First-principles data

At the DFT (PBEsol) level, tetragonal Fe2Pd9Bi in P4/mmm, tetragonal shows an average DOS within approximately ±0.4 eV of the Fermi level of 0.895 states/eV per atom, a spin polarisation near the Fermi level of -41.00 % and a maximum local spin moment of 3.386 Bohr magnetons.
According to WC, monoclinic MnSbS2Br in C2/m, monoclinic (biaxially strained by -3% in the (001) plane) has a maximum local spin moment of 4.292 Bohr magnetons.
At the r2SCAN meta-GGA level, InGa6As7 in R3m shows a mean atomic volume of 23.6 A^3/atom.
According to HSE06 hybrid DFT, tetragonal TiW2Cu in P4mm, tetragonal has a calculated energy gap of 0.00 eV.
At the MGGAC level, hexagonal PrNi5 in P6/mmm, hexagonal (biaxially strained by +2.4% in the (0001) plane) (remark: doubtful: the cells may differ in a second way, such as a distortion that only some of them made, so their differences needn't come from the stated change) shows an average DOS within approximately ±0.2 eV of the Fermi level of 0.710 states/eV per atom.
At the DFT-LDA level, 4H-germanium carbide (-3% [0001] uniaxial strain) shows a mean high-frequency relative permittivity of 7.875, a mean long-wavelength refractive index of 2.806 and a birefringence (ne − no) of -0.038.
At the DFT (PBEsol) level, orthorhombic Cr3Al2C2 in Cmmm, orthorhombic (remark: not the ground state) shows an average DOS within approximately ±0.2 eV of the Fermi level of 0.834 states/eV per atom, a spin polarisation near the Fermi level of 12.84 % and a maximum local spin moment of 1.655 Bohr magnetons.
At the r2SCAN meta-GGA level, cubic ordered Ta0.75Nb0.25FeCoGa in P-43m, cubic (biaxially strained by -1.5% in the (111) plane) shows a calculated energy gap of 0.00 eV.
According to HSE06 hybrid DFT, In3Al2PSb4 in Cm (+1.5% shear strain between [010] and [001]) has a calculated minimum direct band gap of 0.823 eV, a strain-induced change in total energy of 0.552 meV/atom and a shear stress of 0.388 GPa.
According to DFT (PBEsol), η-AuSn4 in Ccce, orthorhombic (+2% [010] uniaxial strain) has a mean atomic volume of 25.0 A^3/atom. In the lab, unstrained AuSn4 (Aea2) shows a volume of 24.84 Å³/atom (diffraction).
At the rev-vdW-DF2 level, orthorhombic P (phosphorus) in Cmme, orthorhombic shows a mean atomic volume of 18.3 A^3/atom. When P (Cmce) is measured, the volume is 19.03 Å³/atom (293 K, diffraction).
At the vdW-DF2 level, Sr3Mg2Ag2Bi4 in P-3m1 (-2.4% biaxial strain in the (0001) plane) shows a mean atomic volume of 33.1 A^3/atom.
According to DFT (PBEsol), hexagonal Ti4AlSn in P-6m2, hexagonal has a mean atomic volume of 16.9 A^3/atom.
According to DFT (PBEsol), trigonal MgInMnCl6 in P312, trigonal has a magnetization M of 0.47 μ_B/atom.
According to DFT (PBEsol), tetragonal PbTaNO2 in P4/mmm, tetragonal has a heat of formation of -1.63 eV atom⁻¹.
At the HSE06 hybrid DFT level, monoclinic Cu2SiS3 in Cc, monoclinic shows an electron effective mass m* of 0.28 m0.
At the rMS-RPBEl level, Ba3SrGe2O6 in P-3m1 (+1% biaxial strain in the (10-10) plane) shows a hole effective mass (harmonic mean over directions) of 1.019 m0.
At the PET-MAD-S 1.6 (machine-learned potential) level, hexagonal V2SiN2S2 in P-6m2, hexagonal shows a mean atomic volume of 11.5 A^3/atom.
At the r2SCAN meta-GGA level, rhombohedral MoCo2CuAl4 in R-3m, rhombohedral shows a heat of formation of -0.24 eV atom⁻¹.
At the SOGGA level, Y5ScFe2O2 in Amm2 (remark: doubtful: the run may have ended in a false, metastable or unconverged electronic or spin state) shows an average DOS within approximately ±0.2 eV of the Fermi level of 0.719 states/eV per atom, a spin polarisation near the Fermi level of 3.03 % and a maximum local spin moment of 0.200 Bohr magnetons.
At the HSE06 hybrid DFT level, orthorhombic Zr2BAs in Cmcm, orthorhombic shows a mean atomic volume of 16.7 A^3/atom.
According to N12, monoclinic Sc5TiRu8In2 in P2/m, monoclinic has a mean atomic volume of 15.8 A^3/atom.
At the r2SCAN meta-GGA level, orthorhombic Sr2SnP2 in Immm, orthorhombic shows an average DOS within approximately ±0.2 eV of the Fermi level of 0.279 states/eV per atom.
According to PET-MAD-S 1.6 (machine-learned potential), monoclinic Fr4Mg2Se3O in Cm, monoclinic (remark: without LO-TO splitting) has a maximum zone-center phonon frequency (no LO-TO splitting) of 530 cm^-1.
According to DFT (PBEsol), La2CuAu3Pb4 in P-4m2 has a heat of formation of -0.35 eV atom⁻¹.
At the HSE06+D3 level, monoclinic CH7N7O4 in Pc, monoclinic (at 1.5 GPa) shows a lattice parameter a of 3.347 Å, a unit-cell parameter b of 7.180 Å, a c-axis length of 13.55 Å, a D_calc of 1.856 g/cm³, an average nearest-neighbor distance ⟨dNN⟩ of 1.113 Å and a distance from nitrogen to the closest atom in its first coordination shell of 1.007 Å. Measurements on CH7N7O4 (Pc) find a = 3.599 Å (single crystal, 293 K, single-crystal X-ray diffraction, on the paper's own axes).
At the HSE06 hybrid DFT level, orthorhombic Au2Ag6Bi in Immm, orthorhombic (strained +0.75% in shear between [100] and [001]) (remark: doubtful) shows an average DOS within approximately ±0.2 eV of the Fermi level of 0.219 states/eV per atom.
According to MS-B86bl, LaHBrI in P-3m1 (remark: doubtful: it includes the strain energy of another functional's geometry) has a heat of formation of -1.47 eV atom⁻¹.
According to v2-sregTM, tetragonal FeRu4In5 in P4/mmm, tetragonal has an average DOS within approximately ±0.2 eV of the Fermi level of 0.902 states/eV per atom, a spin polarisation near the Fermi level of -18.62 % and a maximum local spin moment of 2.185 Bohr magnetons.
According to HSE06 hybrid DFT, FeIn4 in Im-3m (remark: doubtful) has a mean atomic volume of 24.6 A^3/atom.
At the r2SCAN meta-GGA level, TiAlV2Pd12 in I4/mmm (remark: doubtful: the average over energy may be far from the value at the Fermi level itself, and can even change the other way) shows a spin polarisation near the Fermi level of 36.04 %.
According to PBEsol+DMFT, Ba2IrRhTa2F2 in P-4m2 has a largest local d moment surviving at long times in the paramagnet of 0.015 Bohr magnetons, a largest equal-time local magnetic moment of any d shell of 1.122 Bohr magnetons and a quasiparticle mass enhancement of 1.002.